First-principles data

With PBE, we obtain for MgLi (#187) (under biaxial strain of -0.75% in the (10-10) plane) a density of electronic states g(E) within roughly 0.2 eV on either side of the Fermi level of 0.482 states/eV per atom, a mean Fermi speed of 8.188 10⁵ m/s, an energy relative to the unstrained structure of 0.466 meV per atom and a direction-averaged in-plane stress σip (positive for tension) of -0.354 GPa.
Calculations on Ti2BaSb2S (#123) (+1.6% uniaxial deformation along [001], cell otherwise fixed) with PBEsol yield a mean distance to the closest neighbouring atom of 2.686 Å, a minimum distance from Ti to its nearest neighbors of 2.337 Å and a distance from Ti to its farthest first-shell neighbor of 2.337 Å.
With PBE, we obtain for a two-dimensional structure of BiSb3S6 (remark: doubtful: the cells may differ in a second way, such as a distortion that only some of them made, so their differences needn't come from the stated change) a vertical height h between the lowest and highest atoms of 6.090 Å and a length of lattice vector b of 20.27 Å.
With PBE, we obtain for TiZrSe3Te (P21/m) a calculated electronic band gap of 0.00 eV.
In the lab, unstrained Sn (I41/amd) shows a volume of 27.06 Å³/atom (298 K, diffraction). With PBE, we obtain for beta-Sn (#141) (under biaxial strain of +1.5% in the (001) plane) a volume of 28.9 Å³/atom.
With PBE, we obtain for Al2NP (#156) a crystal density of 2.694 g/cm³, a mean distance to the closest neighbouring atom of 2.037 Å, a cell parameter a of 3.485 Å, a unit cell dimension c of 5.798 Å and a mean first-shell distance at the Al site of 2.098 Å.
With PET-OMat-S (machine-learned potential), we obtain for Ge3C (#156) (remark: without LO-TO splitting) an ω_max(Γ) of 572 cm^-1.
With HSE06@PBE, we obtain for GeH2 (#96) (remark: doubtful: the k-points may have missed a band edge, or a crossing of bands) a calculated electronic band gap of 1.60 eV.
Calculations on Cs6O2BrI (#123) with SevenNet-0 (machine-learned potential) yield a G_VRH of 7.47 GPa, an aggregate Young's modulus Y (VRH) of 19.35 GPa, a single-crystal elastic constant C11 of 27.45 GPa, a single-crystal elastic constant C12 of 10.00 GPa, a single-crystal elastic constant C13 of 9.86 GPa and a single-crystal elastic constant C33 of 27.46 GPa.
Calculations on AlIn2Sb3 (#119) (under biaxial strain of -0.5% in the (001) plane) with r2SCAN yield a volume of 33.0 Å³/atom.
With LDA, we obtain for ordered AlAs0.5P0.5 (#115) a volume of 21.2 Å³/atom.
Calculations on Cu3Ni2 (#12) (-2% strain applied along the [100] axis) with PBEsol yield an energy relative to the unstrained structure of 3.836 meV per atom and a uniaxial stress (tension positive) of -5.592 GPa.
Measurements on unstrained BN (hexagonal, P63/mmc) find a band gap of 5.97 eV (single crystal). With LDA (VWN), we obtain for hexagonal BN (ε_biax = +2% in the (0001) plane, all other strains zero) a calculated electronic band gap of 3.19 eV.
Calculations on Al4CuAg (#123) with PBEsol yield a volume of 17.4 Å³/atom.
Experimentally, unstrained GaP (F-43m) has a volume of 20.24 Å³/atom (diffraction). With SevenNet-0+D3(BJ) (machine-learned potential), we obtain for wurtzite GaP (P63mc) (-0.5% uniaxial strain along [11-20]) a volume of 20.1 Å³/atom.
With CHGNet 0.3.0 (machine-learned potential), we obtain for hexagonal LaBr3 (#176) (under biaxial strain of -2.4% in the (0001) plane) an energy relative to the unstrained structure of 1.972 meV per atom and a direction-averaged in-plane stress σip (positive for tension) of -0.435 GPa.
With PET-OMat-S (machine-learned potential), we obtain for MnFeNi6 (P4/mmm) an enthalpy of formation of -0.11 eV/atom.
Calculations on TlSe-type InTlS2 with r2SCAN yield a hole effective mass mh* harmonically averaged over directions of 0.617 m₀.
With r2SCAN, we obtain for defect chalcopyrite Ga2HgSe4 (#82) (ε_biax = -3% in the (110) plane, all other strains zero) a mean distance to the closest neighbouring atom of 2.432 Å, a minimum distance from Ga to its nearest neighbors of 2.391 Å and a distance from Ga to its farthest first-shell neighbor of 2.409 Å.
With PET-OMat-S (machine-learned potential), we obtain for Ga3Al4As7 (#160) (R3m ordered phase, 43% dissimilar pairs) a volume of 23.7 Å³/atom.
Calculations on Hf3ZrO8 (Amm2) with LDA (remark: doubtful) yield a hole effective mass mh* harmonically averaged over directions of 1.152 m₀.
Calculations on Al12MoWTi2 (#139) (pressurized to 3 GPa) with PBE yield a density of electronic states g(E) within roughly 0.4 eV on either side of the Fermi level of 0.327 states/eV per atom.
In experiments on unstrained TiMgO3 (R-3), the volume is 10.25 Å³/atom (diffraction). With MACE-MPA-0+D3(BJ) (machine-learned potential), we obtain for TiMgO3 (#12) (under biaxial strain of +3% in the (001) plane) a volume of 11.0 Å³/atom.
Calculations on alpha-Sr2VO4 (I4/mmm) with PBEsol yield a magnetic moment per atom of 0.12 μ_B/atom.